First-principles data

[rVV10] ordered ReS0.5Se1.5 in #156 (remark: doubtful: it includes the strain energy of another functional's geometry): energy of formation = -0.07 eV/atom
[DFT (PBE)] ordered Mg0.5Zn0.5O in #115: hole mass (harmonic mean over directions) = 0.797 m_e
[DFT (PBE)] aluminum orthoniobate in #44, (001) plane strained biaxially by +3%: energy relative to the unstrained cell = 10.14 meV/atom, mean in-plane stress, positive in tension = 3.228 GPa
[PBE+U] CuSb2VO6 in #14: volume = 15.2 Å³/atom
[DFT (PBEsol)] CdHgBe2S4 in P3m1: density = 4.963 g/cm³, mean distance to the nearest neighbour = 2.230 Å, lattice constant a = 3.730 Å, lattice constant c = 12.75 Å, mean distance from the Be site to its 4 nearest neighbours = 2.199 Å
[DFT (LDA)] AlB5N6 in #155, (0001) plane strained biaxially by -1%: calculated band gap = 3.74 eV
[DFT (PBEsol)] Ga5AlP5Sb in #156: density = 4.211 g/cm³, mean distance to the nearest neighbour = 2.381 Å, lattice constant a = 3.913 Å, lattice constant c = 19.40 Å, mean distance from the P site to its 4 nearest neighbours = 2.378 Å
[PET-OMAD-S (machine-learned potential)] 6H-SiC in P63mc (remark: without LO-TO splitting): top optical phonon = 910 cm-1; vs observed: SiC (3-layer polytype, F-43m): highest zone-centre phonon = 795 cm⁻¹ (Raman)
[HSE06@PBE] ordered Ge0.25Si0.75O2 in #65: calculated band gap = 5.57 eV
[CHGNet 0.3.0 (machine-learned potential)] BiSbSTe2 in #6, (001) plane strained biaxially by +1.5% (remark: doubtful: it relaxed to a cell whose proportions differ from the given one's by over 8%): energy relative to the unstrained cell = 0.871 meV/atom, mean in-plane stress, positive in tension = 0.253 GPa
[PW91] Hf2Ni3Si4 in #64: density of states within about 0.4 eV of the Fermi level = 0.401 states/eV per atom
[CHGNet 0.3.0 (machine-learned potential)] α-manganese monotelluride (remark: not the ground state): volume = 22.7 Å³/atom; vs observed: volume = 25.20 Å³/atom (diffraction)